DFT results

r²SCAN+rVV10 run on AgSbTe in C2/m finished: average volume per atom = 27.9 Å³/atom
r2SCAN run on Ir2Y2Si in Immm finished: average volume per atom = 19.7 Å³/atom
r2SCAN run on U2PN2 in P-3m1 finished: average volume per atom = 16.5 Å³/atom
r2SCAN run on GaFeMn in P3m1 finished: average volume per atom = 13.2 Å³/atom
r2SCAN run on PtMg in P213 finished: average volume per atom = 16.0 Å³/atom
r²SCAN+U run on BaEr2CoO5 in Immm finished: average volume per atom = 13.5 Å³/atom [observed: volume 13.67 Å³/atom (diffraction)]
r2SCAN run on Y5Ni2Bi in I4/mcm finished: average volume per atom = 25.0 Å³/atom
r2SCAN run on Y13Co2 in C2/m finished: average volume per atom = 30.1 Å³/atom
r2SCAN run on FeHfGe in P-62m finished: average volume per atom = 15.6 Å³/atom
r2SCAN run on Ru3SrO9 in P21/m finished: average volume per atom = 12.2 Å³/atom
r2SCAN run on SnBeCu2S4 in I-42m finished: average volume per atom = 18.3 Å³/atom
r2SCAN run on PbCu2S3 in Cmc21 finished: average volume per atom = 21.2 Å³/atom
r2SCAN run on SnIn2CdAs4 in I-42m finished: average volume per atom = 28.4 Å³/atom
r2SCAN run on CoW2B2 in Immm finished: average volume per atom = 10.2 Å³/atom [observed: volume 10.26 Å³/atom (diffraction)]
r2SCAN run on CaGeF6 in R-3 finished: average volume per atom = 14.3 Å³/atom
LDA run on InPd2Ba in Pnma finished: average volume per atom = 22.8 Å³/atom
r²SCAN+rVV10 run on RuSi4P4 in P1 finished: average volume per atom = 16.7 Å³/atom
r2SCAN run on Rh2CoMn3As3 in Amm2 finished: average volume per atom = 14.4 Å³/atom
r2SCAN run on ordered MgTe0.75S0.25 in Pmm2 finished: average volume per atom = 30.6 Å³/atom
r²SCAN+rVV10 run on BaSnF6 in R-3m finished: average volume per atom = 14.8 Å³/atom
r2SCAN run on Pt5HoSi in P4/mmm finished: average volume per atom = 16.3 Å³/atom
r2SCAN run on HgBa2TeO6 in C2/m finished: average volume per atom = 15.3 Å³/atom
r2SCAN run on Pt5Ni6 in P1 finished: average volume per atom = 13.0 Å³/atom
r2SCAN run on PbZr4C3 in R-3m finished: average volume per atom = 15.9 Å³/atom